Simulation summary

Formula, Symmetry, Method, Bulk modulus B_0 [GPa], observed
Li8Mn3Cr(PO4)6, P1, r2SCAN+U, 86, -
Ba2HCl2F, #129, DFT (r2SCAN), 40, -
cubic GeTe, Fm-3m, DFT (r2SCAN), 52, GeTe (R3m): bulk modulus = 49.9 GPa
niobium tin carbide MAX phase, -, DFT (r2SCAN), 171, "bulk modulus = 180 GPa (211 MAX phase, hexagonal, powder, 300 K, high-pressure synchrotron XRD in DAC)"
CuGaGeS4, I-4, DFT (r2SCAN), 52, -
ScHf3N4, #166, DFT (r2SCAN), 262, -
dititanium trisulfide, #12, DFT (r2SCAN), 85, -
Ba4Mg(CN2)4F2, #82, DFT (r2SCAN), 54, -